[PBE+U] Be3Gd2Zn3Sb3 (space group P-62m): magnetic moment = 0.00 μB/atom
[PBEsol+D3(BJ)-ATM] AlGaIn2O6 (space group P-6m2, hexagonal): formation energy = -2.11 eV/atom
[HSE06@PBE] LaLuO6Y2 (space group P3m1, trigonal), uniaxial [0001] strain of +1.5%: calculated smallest direct gap = 6.021 eV
[DFT (r2SCAN)] alpha-Sn (space group Fd-3m): Poisson's ratio (Hill average) = 0.258, Vickers hardness (empirical estimate) = 3.806 GPa, longitudinal speed of sound in a polycrystal = 3.724 km/s, transverse speed of sound in a polycrystal = 2.128 km/s, elastic Debye temperature = 214.4 K [lab value: Debye temperature = 210 K (gray, calorimetric, low-temperature limit); Sn (I41/amd): Poisson's ratio = 0.33 (293 K, annealed), Vickers hardness = 7.2 kgf/mm², or 0.0706 GPa (polycrystal, 99.8% Sn, cast), longitudinal speed of sound = 3320 m/s (298 K, rolled), transverse speed of sound = 1670 m/s (298 K, rolled)]
[DFT (PBE)] HgTe2Zn (space group R3m, rhombohedral), under biaxial strain of +2.4% in the (0001) plane (remark: doubtful: the gap is so narrow that the bands may be crossed or inverted): calculated smallest direct gap = 0.052 eV
[DFT (PBEsol)] Pb3STe2 (space group I4/mmm, tetragonal): formation energy = -0.39 eV/atom
[Stillinger-Weber (force field)] wurtzite HgSe: shear modulus (Hill average) = 18.83 GPa, Young's modulus (Hill average) = 50.37 GPa, elastic constant C11 = 78.13 GPa, elastic constant C12 = 40.25 GPa, elastic constant C13 = 36.43 GPa, elastic constant C33 = 81.95 GPa [lab value: HgSe (F-43m): shear modulus = 14.8 GPa (isotropic average of measured elastic constants)]
[HSE06@PBE] CaHf2O6Pb (space group I-42m, tetragonal): calculated smallest direct gap = 4.836 eV